Calculated properties

Formula & Symmetry & Case & Functional & Remark & Result & experiment \\
\hline
ScPtGa & P63/mmc & - & DFT-r2SCAN & - & ΔE$_{f}$ -1.15 eV atom⁻¹ & - \\
cubic Laves phase TiCr$_{2}$ & - & uniaxial strain ∥ [111]: -0.5% & SCAN & - & computed electronic band gap 0.00 eV & - \\
CaPb$_{2}$SnTe$_{4}$ & P2/m & uniaxial strain ∥ [001]: -1.2% & DFT-HSE06 & - & volume 33.5 A^3/atom & - \\
RbKLiP & P6$_{3}$mc & - & rVV10 & doubtful: it relaxed to a cell whose proportions differ from the given one's by over 8% & volume 30.3 A^3/atom & - \\
CeCoSi$_{3}$ & Fmm2 & - & DFT-PBEsol & - & volume 15.6 A^3/atom & - \\
KLi2P & Pmmn & - & DFT-PBEsol & doubtful & mean clamped-ion dielectric constant 5.774; lattice thermal conductivity at 300 K, averaged over x, y and z 2.782 W/(m K); Tr(κ$_{L}$)/3 at 300 K with zero isotopic mass variance 2.823 W/(m K); isotropically averaged refractive index n(λ → ∞) 2.403 & - \\
two-layer pseudowollastonite (CaSiO3) & C2/c & +2.4% uniaxial strain along [001] & DFT-r2SCAN & - & volume 13.3 A^3/atom & unstrained CaSiO3 (C2/c): volume 13.27 Å³/atom (diffraction) \\
YInN2 & I41/amd & on the lattice of ScInN2 & DFT-HSE06 & - & computed electronic band gap 2.81 eV & - \\